DFT results

Measurements on CaMgSiO4 (Pnma) find a formation enthalpy of -540.6 kcal/mol (monticellite, 298 K). According to r2SCAN+D4, CaMgSiO4 olivine has a formation enthalpy of -3.25 eV/atom.
In experiments on GdAl2 (Fd-3m), a = 7.9 Å (powder). At the AM05 level, cubic Laves phase GdAl2 shows a lattice parameter a of 7.834 Å.
Measurements on Ag2In2GeSe6 (Cc) find an optical gap of 1.55 eV (single crystal, 300 K). According to HSE06 with spin-orbit coupling, Ag2In2GeSe6 (Cc, #9) (geometry from r2SCAN plus rVV10 nonlocal correlation) has a calculated band gap Eg of 1.34 eV.
At the HSE06 level, half-Heusler HfNiSn shows a formation enthalpy of -0.72 eV/atom.
As measured, Bi4Ge3O12 (I-43d) has a band gap of 4.1 eV (eulytite, 298 K, approximate). According to B3LYP, eulytine-type Bi4Ge3O12 has a calculated band gap Eg of 5.24 eV.
According to r2SCAN+D3, cubanite (CuFe2S3) (remark: D3 may have made this false) has a formation enthalpy of -0.58 eV/atom.
At the CAM-B3LYP level, LiSrAl3N4 (P-1, #2) (with r2SCAN cell and atomic positions) shows a calculated direct band gap of 7.54 eV.
As measured, ZnO (P63mc) has a refractive index of 2 (wurtzite, 300 K) and a size of the birefringence of 0.016 (zincite, at 589 nm, natural crystal, 99.63% ZnO). According to r2SCAN0, wurtzite ZnO (P63mc) (remark: of the electrons alone, at long wavelengths) has a refractive index n of 1.88 and a birefringence Δn of 0.0149.
Experiment gives Ir (Fm-3m) a C44 of 256 GPa (fcc, 298 K). At the RPBE level, face-centered cubic Ir shows a stiffness matrix element C33 of 562 GPa, a stiffness matrix element C44 of 246 GPa and a stiffness matrix element C66 of 246 GPa.
As measured, Cs2TeBr6 (Fm-3m) has a = 10.869 Å (powder, synchrotron X-ray diffraction). According to r²SCAN, vacancy-ordered double perovskite Cs2TeBr6 has a lattice parameter a of 11.063 Å.
At the RPBE level, Sr(N3)2 (Fddd, #70) (remark: of the electrons alone, at long wavelengths) shows a refractive index n of 1.65 and a birefringence Δn of 0.375.
Measurements on AgI (P63mc) find a volume of 34.03 Å³/atom (diffraction). According to PBE, beta-AgI has an atomic volume of 36.4 Å3/atom.
At the r2SCAN+rVV10 level, GdScS3 (Pnma, #62) shows a formation enthalpy of -2.31 eV/atom.
In experiments on NaBr (Fm-3m), the volume is 26.64 Å³/atom (diffraction). At the r²SCAN level, rock-salt NaBr (Fm-3m, #225) shows an atomic volume of 26.1 Å3/atom.
According to BLYP, Na2Ti3O7 (P21/m, #11) has a NAC-corrected ω_max at Γ of 894 cm-1.
Measurements on Tl4CdI6 (P4/mnc) find a volume of 37.19 Å³/atom (293 K, diffraction). According to AM05, Tl4CdI6 (P4/mnc, #128) has an atomic volume of 37.9 Å3/atom.